[PBEsol] BaHgO2 [R-3m]: Hill-averaged shear modulus GH = 12.05 GPa, Hill-averaged Young's modulus = 33.57 GPa, elastic tensor component C11 = 64.23 GPa, elastic tensor component C12 = 31.37 GPa, elastic tensor component C13 = 44.93 GPa
[PBEsol] LiH [Fm-3m]: Hill-averaged shear modulus GH = 45.66 GPa, Hill-averaged Young's modulus = 97.53 GPa, elastic tensor component C11 = 92.23 GPa, elastic tensor component C12 = 10.31 GPa, elastic tensor component C44 = 49.10 GPa; vs experimental value: shear modulus = 35.9 GPa (polycrystal, 298 K, 6Li isotope, ultrasound), Young's modulus = 76 GPa (polycrystal, 298 K, 7Li isotope, ultrasound), C11 = 66.8 GPa (single crystal, 298 K, 7Li isotope, adiabatic), C12 = 14.85 GPa (single crystal, 298 K, natural Li isotopes, adiabatic), C44 = 42.4 GPa (single crystal, ultrasonic sound velocity)
[PBEsol] Sr4Te3O [Pm-3m]: Hill-averaged shear modulus GH = 24.67 GPa, Hill-averaged Young's modulus = 61.17 GPa, max. Γ phonon freq. (computed cell) = 166.3 cm^-1, Poisson's ratio from the Hill-averaged bulk and shear moduli = 0.239, longitudinal acoustic velocity (polycrystalline average) = 3.888 km/s, polycrystalline transverse sound velocity = 2.275 km/s
[PET-OMAD-S (machine-learned potential)] 9R Li [R-3m]: Hill-averaged shear modulus GH = 4.81 GPa, Hill-averaged Young's modulus = 12.81 GPa, energy relative to bcc = -4.88 meV atom⁻¹, Poisson's ratio from the Hill-averaged bulk and shear moduli = 0.332, longitudinal acoustic velocity (polycrystalline average) = 5.806 km/s, polycrystalline transverse sound velocity = 2.909 km/s; vs experimental value: Li (Im-3m): longitudinal speed of sound = 6000 m/s; Li (bcc, Im-3m): Young's modulus = 11 GPa (298 K), Poisson's ratio = 0.362 (298 K, annealed); Li (phase not stated): transverse speed of sound = 2820 m/s, or 2.82 km/s (83 K); Li (β (bcc, A2), Im-3m): shear modulus = 4.2 GPa
[PET-OMat-S (machine-learned potential)] NbVC [P3m1]: Hill-averaged shear modulus GH = 75.40 GPa, Hill-averaged Young's modulus = 201.7 GPa, elastic tensor component C11 = 375.8 GPa, elastic tensor component C12 = 122.6 GPa, elastic tensor component C13 = 127.2 GPa, elastic tensor component C33 = 358.8 GPa
[PBEsol] Y4Bi3As [Pm-3m]: Hill-averaged shear modulus GH = 38.01 GPa, Hill-averaged Young's modulus = 95.23 GPa, max. Γ phonon freq. (computed cell) = 172.0 cm^-1, YAs–YBi mixing energy (Fm-3m endmembers as reference) = 64.18 meV atom⁻¹, Poisson's ratio from the Hill-averaged bulk and shear moduli = 0.253, longitudinal acoustic velocity (polycrystalline average) = 3.879 km/s
[PBEsol] 3R-CuInO2: Hill-averaged shear modulus GH = 36.67 GPa, Hill-averaged Young's modulus = 100.8 GPa, elastic tensor component C11 = 177.6 GPa, elastic tensor component C12 = 77.67 GPa, elastic tensor component C13 = 109.0 GPa, elastic tensor component C33 = 337.1 GPa
[PET-MAD-S 1.6 (machine-learned potential)] TiCuAl2 [P3m1]: Hill-averaged shear modulus GH = 36.25 GPa, Hill-averaged Young's modulus = 96.49 GPa, elastic tensor component C11 = 128.8 GPa, elastic tensor component C12 = 84.51 GPa, elastic tensor component C13 = 56.67 GPa, elastic tensor component C33 = 209.6 GPa
[MACE-MPA-0 (machine-learned potential)] CaCS3 [R-3c] (remark: doubtful: it relaxed to a cell whose proportions differ from the given one's by over 8%): Hill-averaged shear modulus GH = 4.64 GPa, Hill-averaged Young's modulus = 13.31 GPa, elastic tensor component C11 = 38.78 GPa, elastic tensor component C12 = 30.14 GPa, elastic tensor component C13 = 30.20 GPa, elastic tensor component C33 = 49.99 GPa
[PBEsol] zinc-blende ZnSe [F-43m], uniaxial strain ε = -1% along [111]: Hill-averaged shear modulus GH = 28.71 GPa, Hill-averaged Young's modulus = 75.43 GPa, E_strained − E_unstrained = 0.848 meV atom⁻¹, Poisson's ratio from the Hill-averaged bulk and shear moduli = 0.314, longitudinal acoustic velocity (polycrystalline average) = 4.424 km/s; vs experimental value: unstrained ZnSe (F-43m): shear modulus = 29.1 GPa, Young's modulus = 67.2 GPa (polycrystal, 298 K, chemical vapour deposited), longitudinal speed of sound = 4.37 km/s; unstrained ZnSe (zinc blende, F-43m): Poisson's ratio = 0.28
[PBEsol] CsNbF6 [R-3]: Hill-averaged shear modulus GH = 6.80 GPa, Hill-averaged Young's modulus = 16.66 GPa, elastic tensor component C11 = 23.13 GPa, elastic tensor component C12 = 3.57 GPa, elastic tensor component C13 = 2.91 GPa
[PET-OMAD-S (machine-learned potential)] In2PAs [P-4m2]: Hill-averaged shear modulus GH = 28.07 GPa, Hill-averaged Young's modulus = 72.68 GPa, elastic tensor component C11 = 103.4 GPa, elastic tensor component C12 = 26.90 GPa, elastic tensor component C13 = 46.71 GPa, elastic tensor component C33 = 83.54 GPa